Na3ScCl6 (sodium scandium chloride) in R3 by HSE06 -> density 2.156 g/cm³, mean distance to the nearest neighbour 2.582 Å, lattice constant a 6.882 Å, lattice constant c 18.40 Å, mean distance from the Sc site to its 6 nearest neighbours 2.501 Å
AgF2H in R-3m by PBEsol -> elastic constant C33 72.00 GPa, elastic constant C44 3.47 GPa, Poisson's ratio (Hill average) 0.469, longitudinal speed of sound in a polycrystal 3.364 km/s, transverse speed of sound in a polycrystal 0.818 km/s, elastic Debye temperature 116.0 K
Y3Cd2Al7 intermetallic in R-3m by r2SCAN -> energy of formation -0.4 eV per atom
TaTiCo2 in P21/m by MACE-MPA-0 (machine-learned potential) -> shear modulus (Hill average) 50.18 GPa, Young's modulus (Hill average) 137.7 GPa, Poisson's ratio (Hill average) 0.372, longitudinal speed of sound in a polycrystal 4.854 km/s, transverse speed of sound in a polycrystal 2.192 km/s, elastic Debye temperature 307.0 K
Al2Zr2Se3S3 in Pm, with the lattice vectors of Sc2Zr2Se3S3 by HSE06 -> density of states within about 0.2 eV of the Fermi level 0.233 states/eV per atom
UPt2In in I4/mmm, +3% biaxial strain in the (001) plane, other dimensions held by PBEsol+SOC -> density of states within about 0.4 eV of the Fermi level 1.584 states/eV per atom, largest spin moment on one atom 0.979 μB, largest orbital moment on one atom, in size 1.190 μB
Cu4CdHgSn2Te8 in Amm2, at 4 gigapascals by r2SCAN -> lattice constant a 8.651 Å, lattice constant b 8.643 Å, lattice constant c 12.09 Å, density 6.708 g/cm³, mean distance to the nearest neighbour 2.582 Å, shortest distance from Cu to its first shell of neighbours 2.519 Å
MoWPt4Si6 (molybdenum tungsten platinum silicide) in Pm, biaxially strained by -3% in the (001) plane by PET-OMAD-S (machine-learned potential) -> energy relative to the unstrained cell 32.09 meV/atom, mean in-plane stress, positive in tension -12.02 GPa
Sr2CaGa2P4 in P1, +1.5% uniaxial strain along [100] by r2SCAN -> hole mass (harmonic mean over directions) 0.361 m_e
Rb2SnClBr5 in I4mm by rSCAN -> calculated band gap 2.0 eV
PbHg3Se3Te in Pmm2 by HSE06 -> calculated band gap 1.1 eV
MgInSnSb in P4mm, -1.5% uniaxial strain along [001] by PBEsol (remark: doubtful) -> density of states within about 0.2 eV of the Fermi level 0.443 states/eV per atom, mean Fermi velocity 9.383 10⁵ m/s, energy relative to the unstrained cell 0.768 meV/atom
Sn2Ge2SSeTe2 in R3m by PBEsol -> energy of formation -0.2 eV per atom
CuO2F in C2221 by r2SCAN+D3(BJ) -> density of states within about 0.2 eV of the Fermi level 0.145 states/eV per atom
CdY in Pm-3m by PBEsol -> elastic constant C44 47.20 GPa, Poisson's ratio (Hill average) 0.301, longitudinal speed of sound in a polycrystal 3.944 km/s, transverse speed of sound in a polycrystal 2.104 km/s, elastic Debye temperature 239.4 K
CsRbV2N4 in F-43m by PBEsol (remark: doubtful: it includes the strain energy of another functional's geometry) -> energy of formation -1.1 eV per atom
ZrNbMn2 intermetallic in I41/amd, collinear AFM, moments changing sign from one (001) plane to the next by PBEsol -> net moment 0.0 μB per atom
In4NPAs2 in P-4m2 by BEEF-vdW -> elastic constant C44 34.46 GPa, Poisson's ratio (Hill average) 0.295, Vickers hardness (empirical estimate) 4.176 GPa, longitudinal speed of sound in a polycrystal 4.215 km/s, transverse speed of sound in a polycrystal 2.272 km/s, elastic Debye temperature 257.1 K
Ba2Ag2HfS5 (barium silver hafnium sulfide) in C2/m by PBEsol (remark: without LO-TO splitting) -> top optical phonon 325 cm⁻¹
TiNbMoCu intermetallic in Pmmm, biaxially strained by +1% in the (001) plane by BLYP -> density of states within about 0.4 eV of the Fermi level 0.892 states/eV per atom
LuAlH6 (lutetium aluminum hydride) in R-3m, at 2 gigapascals by LDA (remark: doubtful) -> hole mass (harmonic mean over directions) 0.362 m_e
W2MoS6 (tungsten molybdenum sulfide) in P-6m2 by r2SCAN+D3(BJ) -> lattice constant a 3.167 Å, lattice constant c 19.14 Å, density 6.550 g/cm³, mean distance to the nearest neighbour 2.403 Å
Nb2Co2SiGe in P-4m2 by MACE-MPA-0 (machine-learned potential) -> volume 16 Å³ per atom
InAl7As7P in Cm, biaxially strained by -1.5% in the (100) plane by r2SCAN -> hole mass (harmonic mean over directions) 0.310 m_e, energy relative to the unstrained cell 5.700 meV/atom, mean in-plane stress, positive in tension -2.668 GPa
VTi2Si3C6 in P3m1 by MGGAC -> reflectance at 589 nm 31.89 %, refractive index at 589 nm 3.494, extinction coefficient at 589 nm 0.568, refractive index at 193 nm 1.769, extinction coefficient at 193 nm 1.771
Cd4GeSiO8 in P2/m by LDA (remark: doubtful) -> hole mass (harmonic mean over directions) 2.382 m_e
Al4NP2As in Pmm2 by r2SCAN0 -> volume 18 Å³ per atom
TaMnCo6 intermetallic in P4/mmm, with the lattice vectors of TaMnRh6 by r2SCAN -> density of states within about 0.2 eV of the Fermi level 0.913 states/eV per atom, spin polarisation near the Fermi level -26.51 %, largest spin moment on one atom 3.926 μB
CaAuIn intermetallic in Pnma by PET-OMAD-S (machine-learned potential) -> volume 23 Å³ per atom [measured: volume 23.72 Å³/atom (diffraction)]
Co2Pd3Fe in Pmm2, -0.5% uniaxial strain along [001] by AM05 -> volume 13 Å³ per atom
MoZrW2C4 (molybdenum zirconium tungsten carbide) in P2/m by r2SCAN -> density 11.46 g/cm³, mean distance to the nearest neighbour 2.190 Å, lattice constant a 5.419 Å, lattice constant b 3.138 Å, lattice constant c 5.448 Å, β of the conventional cell 109.5 °
Sc2CrNi9 intermetallic in P4/mmm by PET-OMat-S (machine-learned potential) -> volume 12 Å³ per atom